Computed values

With PET-OMat-S (machine-learned potential), we obtain for antiperovskite Co3ZnN a Voigt–Reuss–Hill shear modulus of 95.68 GPa, a Hill Young's modulus E_H of 245.5 GPa, a second-order elastic constant C11 of 348.7 GPa, a second-order elastic constant C12 of 108.6 GPa, a second-order elastic constant C44 of 82.18 GPa and a Hill-averaged Poisson ratio of 0.283.
Calculations on NbSTe (#216) with PET-OMat-S (machine-learned potential) (remark: doubtful: the cell is unstable against strain in DFT) yield a Voigt–Reuss–Hill shear modulus of 15.29 GPa, a Hill Young's modulus E_H of 41.65 GPa, a second-order elastic constant C11 of 68.05 GPa, a second-order elastic constant C12 of 41.73 GPa, a second-order elastic constant C44 of 16.89 GPa and a Hill-averaged Poisson ratio of 0.362.
Calculations on Hf2TiIrSi4 (#6) with PET-OMAD-S (machine-learned potential) yield a Voigt–Reuss–Hill shear modulus of 59.27 GPa, a Hill Young's modulus E_H of 157.4 GPa, a Hill-averaged Poisson ratio of 0.328, a longitudinal sound velocity v_l (polycrystalline) of 4.915 km/s, a v_t (polycrystal) of 2.486 km/s and a Debye temperature (elastic) of 333.8 K.
With PET-MAD-S 1.6 (machine-learned potential), we obtain for ruthenium diselenide (RuSe2) (#58) a Voigt–Reuss–Hill shear modulus of 91.04 GPa and a Hill Young's modulus E_H of 223.2 GPa.
Calculations on LaCoInGa (#65) with MACE-MPA-0 (machine-learned potential) yield a Voigt–Reuss–Hill shear modulus of 32.09 GPa and a Hill Young's modulus E_H of 82.73 GPa.
Calculations on RuCoSi4 (#123) with PET-OMat-S (machine-learned potential) yield a Voigt–Reuss–Hill shear modulus of 44.91 GPa, a Hill Young's modulus E_H of 122.9 GPa, a second-order elastic constant C11 of 204.5 GPa, a second-order elastic constant C12 of 103.6 GPa, a second-order elastic constant C13 of 152.1 GPa and a second-order elastic constant C33 of 195.0 GPa.
Calculations on HfZr2Nb2O10 (#166) with MACE-MPA-0 (machine-learned potential) yield a Voigt–Reuss–Hill shear modulus of 89.78 GPa, a Hill Young's modulus E_H of 241.3 GPa, a second-order elastic constant C11 of 377.4 GPa, a second-order elastic constant C12 of 169.8 GPa, a second-order elastic constant C13 of 227.1 GPa and a second-order elastic constant C33 of 315.9 GPa.
With PET-OMAD-S (machine-learned potential), we obtain for GaBP2 (#160) a Voigt–Reuss–Hill shear modulus of 65.10 GPa, a Hill Young's modulus E_H of 162.7 GPa, a second-order elastic constant C11 of 189.7 GPa, a second-order elastic constant C12 of 60.55 GPa, a second-order elastic constant C13 of 56.99 GPa and a second-order elastic constant C33 of 254.4 GPa.
Calculations on HfMoN (Pm) with PET-OMat-S (machine-learned potential) yield a Voigt–Reuss–Hill shear modulus of 115.4 GPa, a Hill Young's modulus E_H of 295.4 GPa, a Hill-averaged Poisson ratio of 0.280, a longitudinal sound velocity v_l (polycrystalline) of 5.679 km/s, a v_t (polycrystal) of 3.142 km/s and a Debye temperature (elastic) of 436.0 K.
Calculations on Ga3In2Sb5 (#160) with PET-OMAD-S (machine-learned potential) yield a Voigt–Reuss–Hill shear modulus of 22.53 GPa, a Hill Young's modulus E_H of 57.86 GPa, a second-order elastic constant C11 of 77.82 GPa, a second-order elastic constant C12 of 28.44 GPa, a second-order elastic constant C13 of 25.36 GPa and a second-order elastic constant C33 of 88.04 GPa.
With rigid-ion Morse (force field), we obtain for ilmenite-type magnesium metagermanate a Voigt–Reuss–Hill shear modulus of 91.35 GPa, a Hill Young's modulus E_H of 235.8 GPa, a second-order elastic constant C11 of 379.0 GPa, a second-order elastic constant C12 of 145.8 GPa, a second-order elastic constant C13 of 89.96 GPa and a second-order elastic constant C33 of 304.4 GPa.
With MACE-MPA-0 (machine-learned potential), we obtain for Ge3SSe2 (P-3m1) a Voigt–Reuss–Hill shear modulus of 32.81 GPa, a Hill Young's modulus E_H of 84.07 GPa, a second-order elastic constant C11 of 106.0 GPa, a second-order elastic constant C12 of 34.75 GPa, a second-order elastic constant C13 of 51.64 GPa and a second-order elastic constant C33 of 88.27 GPa.
With PET-OMat-S (machine-learned potential), we obtain for Fe9Ga2Al (I4/mmm) a Voigt–Reuss–Hill shear modulus of 42.03 GPa, a Hill Young's modulus E_H of 112.3 GPa, a second-order elastic constant C11 of 239.4 GPa, a second-order elastic constant C12 of -7.31 GPa, a second-order elastic constant C13 of 111.7 GPa and a second-order elastic constant C33 of 115.6 GPa.
Calculations on 2H-germanium carbide (starting from the wurtzite structure) with GFN1-xTB (tight binding) yield a Voigt–Reuss–Hill shear modulus of 109.2 GPa, a Hill Young's modulus E_H of 266.7 GPa, a relative total energy (P3m1 phase taken as zero) of 6.37 meV per atom, a Hill-averaged Poisson ratio of 0.222 and an empirically estimated Vickers hardness of 16.48 GPa.
With MACE-MPA-0+D3(BJ) (machine-learned potential), we obtain for Lu2GaYO6 (P-6m2) a Voigt–Reuss–Hill shear modulus of 62.21 GPa, a Hill Young's modulus E_H of 164.4 GPa, a second-order elastic constant C11 of 250.9 GPa, a second-order elastic constant C12 of 141.6 GPa, a second-order elastic constant C13 of 105.6 GPa and a second-order elastic constant C33 of 194.2 GPa.
Calculations on face-centered cubic titanium with GFN1-xTB (tight binding) yield a Voigt–Reuss–Hill shear modulus of 60.70 GPa, a Hill Young's modulus E_H of 160.7 GPa, a second-order elastic constant C11 of 220.3 GPa, a second-order elastic constant C12 of 117.5 GPa and a second-order elastic constant C44 of 67.86 GPa. When Ti (P63/mmc) is measured, the Young's modulus is 106 GPa (tensile). When Ti (phase not stated) is measured, the shear modulus is 44 GPa (298 K, from measured Young's modulus and Poisson's ratio, impulse excitation).
Calculations on niobium monophosphide (NbP) (#109) with r²SCAN yield a Voigt–Reuss–Hill shear modulus of 113.6 GPa, a Hill Young's modulus E_H of 285.3 GPa, a second-order elastic constant C11 of 342.3 GPa, a second-order elastic constant C12 of 152.2 GPa, a second-order elastic constant C13 of 125.9 GPa and a second-order elastic constant C33 of 277.1 GPa. When it is measured, the C11 is 350 GPa (tetragonal non-centrosymmetric, single crystal, 77 K, ultrasound pulse-echo) and the C33 is 270 GPa (tetragonal non-centrosymmetric, single crystal, 77 K, ultrasound pulse-echo).
Calculations on gallium(III) antimonide (GaSb) (keeping the InSb lattice) with PBEsol yield a Voigt–Reuss–Hill shear modulus of 22.31 GPa, a Hill Young's modulus E_H of 46.81 GPa, a second-order elastic constant C11 of 41.94 GPa, a second-order elastic constant C12 of 4.98 GPa, a second-order elastic constant C44 of 25.30 GPa and a Hill-averaged Poisson ratio of 0.049. When unstrained GaSb (phase not stated) is measured, the shear modulus is 34.2 GPa (isotropic average). When unstrained GaSb (sphalerite, F-43m) is measured, the Young's modulus is 76 GPa. When unstrained GaSb (zincblende, F-43m) is measured, the Poisson's ratio is 0.31.
With PET-OMat-S (machine-learned potential), we obtain for YMnC (#129) a Voigt–Reuss–Hill shear modulus of 54.48 GPa, a Hill Young's modulus E_H of 138.8 GPa, a second-order elastic constant C11 of 227.3 GPa, a second-order elastic constant C12 of 103.6 GPa, a second-order elastic constant C13 of 51.65 GPa and a second-order elastic constant C33 of 121.7 GPa.
With MACE-MPA-0 (machine-learned potential), we obtain for ZrTiCrN3 (#156) (remark: not the ground state) a Voigt–Reuss–Hill shear modulus of 115.8 GPa, a Hill Young's modulus E_H of 299.5 GPa, a second-order elastic constant C11 of 389.9 GPa, a second-order elastic constant C12 of 161.4 GPa, a second-order elastic constant C13 of 173.0 GPa and a second-order elastic constant C33 of 384.0 GPa.
With PBE, we obtain for cinnabar-type cadmium(II) telluride (keeping the HgTe lattice) a Voigt–Reuss–Hill shear modulus of 14.86 GPa, a Hill Young's modulus E_H of 38.61 GPa, a second-order elastic constant C11 of 49.32 GPa, a second-order elastic constant C12 of 18.80 GPa, a second-order elastic constant C13 of 24.77 GPa and a second-order elastic constant C33 of 53.76 GPa. Experiment gives unstrained CdTe (F-43m) a shear modulus of 14 GPa (polycrystal, 298 K). Experiment gives unstrained CdTe (zincblende, F-43m) a Young's modulus of 37 GPa.
Calculations on NaLaRu2O6 (#44) with MACE-MPA-0 (machine-learned potential) yield a Voigt–Reuss–Hill shear modulus of 40.71 GPa, a Hill Young's modulus E_H of 112.9 GPa, a Hill-averaged Poisson ratio of 0.386, a longitudinal sound velocity v_l (polycrystalline) of 5.887 km/s, a v_t (polycrystal) of 2.533 km/s and a Debye temperature (elastic) of 371.8 K.
Calculations on barium aluminum tantalate (Ba2AlTaO6) (#225) (initial symmetry C2/m) with PBEsol yield a Voigt–Reuss–Hill shear modulus of 104.6 GPa, a Hill Young's modulus E_H of 261.9 GPa, a second-order elastic constant C11 of 275.1 GPa, a second-order elastic constant C12 of 126.1 GPa and a second-order elastic constant C44 of 131.4 GPa.
With PBEsol, we obtain for AlBNP (#156) a Voigt–Reuss–Hill shear modulus of 114.7 GPa, a Hill Young's modulus E_H of 281.4 GPa, a second-order elastic constant C11 of 369.5 GPa, a second-order elastic constant C12 of 85.33 GPa and a second-order elastic constant C13 of 60.30 GPa.
Calculations on zinc tungsten oxide (ZnWO4) (#15) with rVV10 yield a Voigt–Reuss–Hill shear modulus of 37.92 GPa, a Hill Young's modulus E_H of 94.91 GPa, a relative total energy (P2/c phase taken as zero) of 56.73 meV per atom and a Hill-averaged Poisson ratio of 0.252.
With PBEsol, we obtain for Ga2InSbAs2 (#156) a Voigt–Reuss–Hill shear modulus of 29.79 GPa, a Hill Young's modulus E_H of 75.73 GPa, a second-order elastic constant C11 of 97.02 GPa, a second-order elastic constant C12 of 33.76 GPa, a second-order elastic constant C13 of 29.73 GPa and a second-order elastic constant C33 of 116.7 GPa.
With MACE-MPA-0 (machine-learned potential), we obtain for CaSrHf2O6 (#25) a Voigt–Reuss–Hill shear modulus of 57.55 GPa, a Hill Young's modulus E_H of 151.6 GPa, a Hill-averaged Poisson ratio of 0.317, a longitudinal sound velocity v_l (polycrystalline) of 5.620 km/s, a v_t (polycrystal) of 2.910 km/s and a Debye temperature (elastic) of 400.6 K.
With r²SCAN+rVV10, we obtain for rock salt stannous sulfide a Voigt–Reuss–Hill shear modulus of 34.16 GPa, a Hill Young's modulus E_H of 86.51 GPa and a relative total energy (Pnma phase taken as zero) of 88.59 meV per atom. In experiments on SnS (Pnma), the shear modulus is 14.5 GPa (ultrasonic pulse echo) and the Young's modulus is 39.6 GPa (ultrasonic pulse echo).
With PET-OMat-S (machine-learned potential), we obtain for Hf3Zr2CN4 (#160) a Voigt–Reuss–Hill shear modulus of 144.4 GPa, a Hill Young's modulus E_H of 361.3 GPa, a second-order elastic constant C11 of 428.0 GPa, a second-order elastic constant C12 of 139.3 GPa, a second-order elastic constant C13 of 160.5 GPa and a second-order elastic constant C33 of 398.4 GPa.
With vdW-DF2, we obtain for InAlO3 (#160) a Voigt–Reuss–Hill shear modulus of 82.56 GPa, a Hill Young's modulus E_H of 210.8 GPa, a second-order elastic constant C11 of 256.7 GPa, a second-order elastic constant C12 of 114.2 GPa and a second-order elastic constant C13 of 100.2 GPa.
Calculations on Sn2GeSiO8 (#47) with rigid-ion Morse (force field) yield a Voigt–Reuss–Hill shear modulus of 119.2 GPa, a Hill Young's modulus E_H of 308.6 GPa, a Hill-averaged Poisson ratio of 0.295, a longitudinal sound velocity v_l (polycrystalline) of 8.137 km/s, a v_t (polycrystal) of 4.388 km/s and a Debye temperature (elastic) of 667.6 K.
Calculations on rock salt stannous selenide with SevenNet-l3i5 (machine-learned potential) yield a Voigt–Reuss–Hill shear modulus of 21.36 GPa, a Hill Young's modulus E_H of 55.79 GPa, a second-order elastic constant C11 of 109.8 GPa, a second-order elastic constant C12 of 17.07 GPa, a second-order elastic constant C44 of 11.96 GPa and a Hill-averaged Poisson ratio of 0.306. As measured, SnSe (Pnma) has a Poisson's ratio of 0.37 (ultrasonic pulse echo). As measured, SnSe (α, Pnma) has a shear modulus of 16 GPa and a Young's modulus of 39 GPa.